Calculated properties

With LAK, we obtain for Th2Cu3K3S7 [No. 63] an atomic volume of 24.2 Å³/atom. In experiments on Th2Cu3K3S7 (Pbcn), the volume is 23.32 Å³/atom (273 K, diffraction).